Computed values

Cd2Ge2As3P (C2) was studied in DFT (PBEsol), where its volume equals 24.2 Å³/atom.
Within HSE06 hybrid DFT, HfTi5C4 (P3m1) is found to have a volume of 12.6 Å³/atom.
spinel Ti$_{2}$MgO$_{4}$ (-3.6% biaxial strain in the (111) plane) was studied in GFN1-xTB (tight binding), where its volume equals 8.8 Å³/atom.
rutile WO$_{2}$ (P4$_{2}$/mnm, tetragonal) was studied in r2SCAN meta-GGA, where its volume equals 11.1 Å³/atom. Experiment gives WO2 (P21/c) a volume of 11.09 Å³/atom (diffraction).